* ScSb₃Se₄Te₂ in Pm: vdW-DF-cx volume 27.7 Å³ per atom
* Si₃GeSn₂ in I4̄m2, +1% isotropic strain within the (001) plane: GFN1-xTB (tight binding) volume 25.9 Å³ per atom
* AlMoTi₂N₂ in Imm2, pressure: 12 GPa: HSE06 volume 11.3 Å³ per atom
* InNaRb₂Br₄ in P2/m: HSE06 volume 37.4 Å³ per atom
* TiPt2S2Se4 in P3m1, at 2 GPa: r2SCAN+D3(BJ) volume 19.8 Å³ per atom
* GaInAsSb in P3m1: r²SCAN volume 28.7 Å³ per atom
* PtZrGe in F4̄3m, pressure: 1.5 GPa: MACE-MPA-0 (machine-learned potential) volume 19.6 Å³ per atom; vs observed: PtZrGe (Pnma) at ambient pressure: volume 16.91 Å³/atom (295 K, diffraction)
* SiSn in P-6m2: PET-OMAD-S (machine-learned potential) volume 26.8 Å³ per atom
* TeOCl₂ in Pca2₁: r2SCAN+D3(BJ) (remark: doubtful: it relaxed to a cell whose proportions differ from the given one's by over 8%) volume 22.5 Å³ per atom
* Zr₃Ge₃Ta₂C₂ in Fmmm: PBEsol volume 16.3 Å³ per atom
* Ga3AlSb4 in P3m1: PET-OMAD-S (machine-learned potential) volume 28.7 Å³ per atom
* ordered ZrSe₁.₇₅S₀.₂₅ in Cm: rVV10 volume 26.1 Å³ per atom